Q: What does HSE06 give for Rb2BaCd2SeS3 in Cm, no. 8?
A: The formation energy referenced to the C2/m phases of Rb2BaCd2Se4 and Rb2BaCd2S4 is 6.727 meV per atom.

Task: estimate the r2SCAN+SOC result for the (10-10) facet of Rb2NaIrBr6 in P-3m1, no. 164 (t_film = 19.1 Å).
Answer: conduction band minimum below the vacuum level 3.04 eV

Task: estimate the r2SCAN result for L12 ZrAl3.
Answer: V/N 17.0 Å³ per atom
In experiments on ZrAl3 (I4/mmm), the volume is 17.26 Å³/atom (diffraction).

Q: What does r2SCAN give for Sc6Sn2N in Fm-3m, no. 225?
A: The V/N is 20.2 Å³ per atom.

Q: What does PBEsol give for Ba3CaF8 in I4/mmm (remark: doubtful: it relaxed to a cell whose proportions differ from the given one's by over 8%)?
A: The calculated width of the largest electronic gap close to EF is 6.469 eV and the calculated electronic gap between occupied and empty levels is 6.469 eV.

Task: estimate the MS0 result for a neutral Au vacancy (V_Au) in Ti6PtAu in Pm-3, no. 200 (32 atoms/cell).
Answer: near-Fermi-level density of states (DOS, window half-width ≈ 0.4 eV) 1.127 states/eV per atom

Q: What does HSE06 give for the (101) facet of Ca3Ga2O6 in I4/mmm, no. 139 (t_film = 7.4 Å)?
A: The ionization potential is 6.33 eV.

Q: What does r2SCAN give for ScHf2Zn9 in C2/m, no. 12?
A: The near-Fermi-level density of states (DOS, window half-width ≈ 0.4 eV) is 0.580 states/eV per atom.

Task: estimate the PBEsol result for VW2Cr3 in P4/mmm, no. 123.
Answer: bulk elastic modulus 279 GPa

Task: estimate the r2SCAN+rVV10 result for a freestanding sheet of GeSeTe in P21/m, no. 11 (2 layers thick).
Answer: near-Fermi-level density of states (DOS, window half-width ≈ 0.2 eV) 0.043 states/eV per atom

Q: What does PBEsol give for HP2-SiS2?
A: The formation energy is -0.67 eV per atom.
Experiment gives SiS2 (Ibam) a formation enthalpy of -250 kJ/mol (298 K, thermochemical tables).

Q: What does r2SCAN give for the (001) facet of Cs2CaF4 in I4/mmm, no. 139 (t_film = 22.1 Å)?
A: The surface energy σ is 0.16 J/m².

Task: estimate the BEEF-vdW result for ScCo4Zn in F-43m, no. 216.
Answer: near-Fermi-level density of states (DOS, window half-width ≈ 0.4 eV) 1.107 states/eV per atom, degree of spin polarisation around EF -62.49 % and largest atomic spin magnetic moment 1.341 Bohr magnetons

Q: What does r2SCAN give for a freestanding sheet of La2GeI2?
A: The ionization potential is 5.07 eV.

Q: What does rVV10 give for a sheet of VSn3S3Se5 in Pm (1 layer)?
A: The net spin moment is 0.06 μB per atom.

Task: estimate the HSE06 result for C at the B position (C_B) in YIr4B4 in P42/n, no. 86 (1/16 substitution).
Answer: near-Fermi-level density of states (DOS, window half-width ≈ 0.4 eV) 0.208 states/eV per atom

Task: estimate the HSE06 result for the (010) surface of CaBiO3 in P21/c (12.0 Å film).
Answer: surface energy σ 0.46 J/m²

Task: estimate the r2SCAN result for the (001) facet of perovskite BiRhO3 (t_film = 5.3 Å).
Answer: average nearest-neighbour interatomic distance 2.025 Å, slab thickness d between the centres of the outermost atoms 4.069 Å and minimum distance between any two atoms 1.964 Å

Task: estimate the PBEsol result for the (010) facet of Sr3Al2Si2 in Immm, no. 71 (t_film = 11.9 Å).
Answer: near-Fermi-level density of states (DOS, window half-width ≈ 0.2 eV) 0.465 states/eV per atom

Task: estimate the PBEsol result for the (010) surface of LaCrSe3 in Pnma (5.9 Å film).
Answer: surface energy σ 0.93 J/m²

Q: What does BEEF-vdW give for Cu3Au-type PdCu3?
A: The near-Fermi-level density of states (DOS, window half-width ≈ 0.4 eV) is 0.371 states/eV per atom.

Q: What does r2SCAN give for a neutral Hf antisite on the Ga site (Hf_Ga) in Hf10Ga6C in P-31m, no. 162 (34-atom supercell, referenced to the pure elements)?
A: The ΔEf is 2.76 eV.

Q: What does r2SCAN-L give for a neutral C vacancy (Vac_C) (next to 2 Hf, 3 Ta and 1 V) in HfTa4VC4 in P2/m, no. 10 (30-atom supercell, referenced to the pure elements) (remark: doubtful: it includes the strain energy of another functional's geometry)?
A: The ΔEf is 2.25 eV.

Q: What does PBEsol give for the (110) facet of Fe2CoPd3 in P4/mmm, no. 123 (t_film = 5.6 Å)?
A: The calculated band gap is 0.00 eV.